Calculated properties

- L12 Fe3Ga [Pm-3m, No. 221]: LDA (VWN) density of states within about 0.2 eV of the Fermi level 0.642 states/eV per atom, mean Fermi velocity 2.562 10⁵ m/s, spin polarisation near the Fermi level 3.17 %, largest spin moment on one atom 2.265 μB [measured: Fe3Ga (Fm-3m): ordered moment = 1.7 μB (for Fe)]
- ordered Cd2PdGa0.5Al0.5 [P-6m2, No. 187], in the Mg4Pd2GaAl lattice: mBEEF calculated band gap 0.00 eV
- ordered In0.75Ga0.25As0.25Sb0.75 [R3m, No. 160]: r2SCAN formation energy -0.25 eV per atom
- Mn2Fe3Co2 [Cm], +3.6% shear strain between [010] and [001]: r2SCAN density of states within about 0.2 eV of the Fermi level 0.553 states/eV per atom, spin polarisation near the Fermi level -48.67 %, largest spin moment on one atom 3.515 μB
- WTi2S6 [C2/m, No. 12]: rev-vdW-DF2 volume 18.8 Å³ per atom
- Co4IrPtNi2Al8 [Fmm2, No. 42]: PBEsol density of states within about 0.4 eV of the Fermi level 0.529 states/eV per atom, spin polarisation near the Fermi level 2.94 %, largest spin moment on one atom 0.366 μB
- Ca3PdGa3Ge2 [P-62m, No. 189]: WC density of states within about 0.2 eV of the Fermi level 0.321 states/eV per atom
- Co2In2Cu [R3m, No. 160]: MACE-MPA-0 (machine-learned potential) volume 15.8 Å³ per atom